GFN1-xTB (tight binding) predicts that Mo3ReS8 (space group Pmm2) (-4.5% biaxial strain in the (010) plane, other dimensions held) (remark: doubtful: it relaxed to a cell whose proportions differ from the given one's by over 8%) has an electronic density of states near the Fermi level (within about 0.4 eV) of 0.246 states/eV per atom, an elastic strain energy of 43.41 meV/atom and a half-trace of the in-plane stress tensor (compression negative) of -9.111 GPa.

DFT-PBE gives monoclinic Hf2TiVO8 (space group #12) (-1.6% biaxial strain parallel to (001)) (remark: doubtful) an electronic density of states near the Fermi level (within about 0.4 eV) of 0.256 states/eV per atom and a spin polarization ratio near the Fermi energy of 98.50 %.

PBEsol+D3(BJ) predicts that simple cubic antimony (optimized from Pm-3m input geometry) (remark: doubtful) has an electronic density of states near the Fermi level (within about 0.4 eV) of 0.466 states/eV per atom.

DFT-PBE gives hexagonal HfMn6Sn6 (space group #191) (uniaxial strain ε = +1.5% along [0001]) an electronic density of states near the Fermi level (within about 0.4 eV) of 0.528 states/eV per atom, a spin polarization ratio near the Fermi energy of -3.39 % and a maximum local spin moment of 2.309 μ_B. In experiments on unstrained HfMn6Sn6 (P6/mmm), the ordered moment is 2.18 μB (for Mn, at 2 K, by neutron diffraction).

DFT (r2SCAN) predicts that orthorhombic Ag12Sn3Sb (space group #25) (uniaxial ε_[001] = +1.6%, ε⊥ = 0) has an electronic density of states near the Fermi level (within about 0.4 eV) of 0.255 states/eV per atom, an elastic strain energy of 1.617 meV/atom and a uniaxial stress (tension positive) of 1.699 GPa.

DFT-PBEsol predicts that tetragonal TiVNbCo9 (space group #99) has an electronic density of states near the Fermi level (within about 0.4 eV) of 1.173 states/eV per atom.

revTPSS predicts that monoclinic CrTiCN (space group #8) (+2.4% biaxial strain parallel to (001)) has an electronic density of states near the Fermi level (within about 0.4 eV) of 0.255 states/eV per atom and a maximum local spin moment of 2.049 μ_B.

RPBE predicts that hexagonal W3ReS8 (space group #187) (under 1.5 GPa pressure) has an electronic density of states near the Fermi level (within about 0.4 eV) of 0.244 states/eV per atom.

DFT-PBEsol predicts that cubic CuRh2O4 (space group #227) (+0.5% biaxial strain parallel to (001)) (remark: doubtful) has an electronic density of states near the Fermi level (within about 0.4 eV) of 0.651 states/eV per atom and a spin polarization ratio near the Fermi energy of -25.52 %.

DFT-PBE gives Ba2Sb (space group Pnma) an electronic density of states near the Fermi level (within about 0.4 eV) of 0.944 states/eV per atom.

DFT (r2SCAN) predicts that ζ-Mn2N (space group Pbcn) has an electronic density of states near the Fermi level (within about 0.4 eV) of 0.456 states/eV per atom, a spin polarization ratio near the Fermi energy of -7.37 % and a maximum local spin moment of 2.613 μ_B. Experimentally, it has an ordered moment of 1.6 μB (orthorhombic, for Mn, 120 K).

DFT (r2SCAN) gives Re2MoO9 (space group Cmmm) (at 9 GPa) (remark: doubtful) an electronic density of states near the Fermi level (within about 0.4 eV) of 0.274 states/eV per atom.

GFN1-xTB (tight binding) predicts that orthorhombic NbWMo2S8 (space group #44) (ε_biax = +1% in the (010) plane, all other strains zero) (remark: doubtful: it relaxed to a cell whose proportions differ from the given one's by over 8%) has an electronic density of states near the Fermi level (within about 0.4 eV) of 0.301 states/eV per atom, an elastic strain energy of 2.188 meV/atom and a half-trace of the in-plane stress tensor (compression negative) of 1.778 GPa.

vdW-DF-cx gives cubic AuZn (space group #221) (at the lattice parameters of MnZn) an electronic density of states near the Fermi level (within about 0.4 eV) of 0.202 states/eV per atom.

DFT-PBE gives MnFeAs (space group P4/nmm) (+1.5% biaxial strain in the (001) plane) an electronic density of states near the Fermi level (within about 0.4 eV) of 0.725 states/eV per atom and a maximum local spin moment of 3.163 μ_B. Experiment gives unstrained MnFeAs (P4/nmm) an ordered moment of 3.6 μB (for Mn, neutron diffraction).

DFT-PBE gives rhombohedral CaMn4O8 (space group #166) an electronic density of states near the Fermi level (within about 0.4 eV) of 0.382 states/eV per atom, a spin polarization ratio near the Fermi energy of -98.36 % and a maximum local spin moment of 2.397 μ_B.

DFT (LDA) gives rhombohedral Ga2InB3As6 (space group #146) (under 3 GPa pressure) an electronic density of states near the Fermi level (within about 0.4 eV) of 0.206 states/eV per atom.

BLYP gives orthorhombic Ti2PtNiSi2 (space group #31) (+0.75% biaxial strain parallel to (010)) an electronic density of states near the Fermi level (within about 0.4 eV) of 0.580 states/eV per atom, an elastic strain energy of 1.535 meV/atom and a half-trace of the in-plane stress tensor (compression negative) of 2.147 GPa.

optB88-vdW predicts that monoclinic Ge3Sb2Se3Te3 (space group #12) has an electronic density of states near the Fermi level (within about 0.4 eV) of 0.261 states/eV per atom.

DFT-PBEsol gives hexagonal Ca2Cd2AlAs (space group #174) an electronic density of states near the Fermi level (within about 0.4 eV) of 0.288 states/eV per atom.

AM05 gives rhombohedral Ti8C5 (space group #166) an electronic density of states near the Fermi level (within about 0.4 eV) of 0.499 states/eV per atom.

DFT-PBEsol predicts that tetragonal PbRuO3 (space group #140) has an electronic density of states near the Fermi level (within about 0.4 eV) of 0.622 states/eV per atom, a spin polarization ratio near the Fermi energy of -23.39 % and a maximum local spin moment of 0.895 μ_B.

DFT (LDA) predicts that orthorhombic Fe2CoNi (space group #38) has an electronic density of states near the Fermi level (within about 0.4 eV) of 1.164 states/eV per atom, a spin polarization ratio near the Fermi energy of -36.66 % and a maximum local spin moment of 2.549 μ_B.

DFT (r2SCAN) predicts that hexagonal Rh5B4 (space group #194) (uniaxial strain ε = -1% along [11-20]) (remark: doubtful) has an electronic density of states near the Fermi level (within about 0.4 eV) of 0.313 states/eV per atom.